First-principles data

compound	symmetry	case	functional	computed bandgap [eV]	experiment
rock salt lead(II) telluride	Fm3̄m, cubic	[001] axis strained by +1.5%, remaining dimensions unchanged	HSE03	1.11	unstrained PbTe (rock-salt, Fm-3m): band gap = 0.3 eV
CuInSn2P4	I-4	+1.2% shear strain between [100] and [001]	DFT-PBE	0.23	-
CdSiAs2	Aem2	-	DFT-PBEsol	0.00	CdSiAs2 (I-42d): band gap = 1.55 eV
zinc-blende AlAs	F-43m	-3% uniaxial strain along [111], other dimensions held	r2SCAN+D4	1.52	unstrained AlAs (F-43m): band gap = 2.2 eV (298 K)